r2SCAN+rVV10 gives CaCo2AsN (space group Cmcm, no. 63) a computed band gap of 0.00 eV.
DFT (r2SCAN) predicts that AgMgGaTe3 (space group I-42d, no. 122) has a computed band gap of 1.25 eV.
hybrid DFT (HSE06) gives Cs2Li2ZrS4 (space group C222, no. 21) a computed band gap of 3.92 eV.
B3LYP gives CdZn15Ga8O16N8 (space group P1, no. 1) a computed band gap of 2.75 eV.
When LaAgSb2 (P4/nmm) is measured, the band gap is 0 eV (a metal, no gap). hybrid DFT (HSE06) predicts that LaAgSb2 (space group P4/nmm, no. 129) has a computed band gap of 0.00 eV.
Measurements on La2Hf2O7 (Fd-3m) find a band gap of 5.6 eV (film, photoconductivity). DD-RSH-CAM with spin-orbit coupling gives pyrochlore La2Hf2O7 a computed band gap of 7.12 eV.
r2SCAN+U predicts that Rb2Zn2Mo3O12 (space group P21/c, no. 14) has a computed band gap of 3.94 eV.
hybrid DFT (HSE06) gives AlSb2Se2Br4 (space group P-1) a computed band gap of 1.58 eV.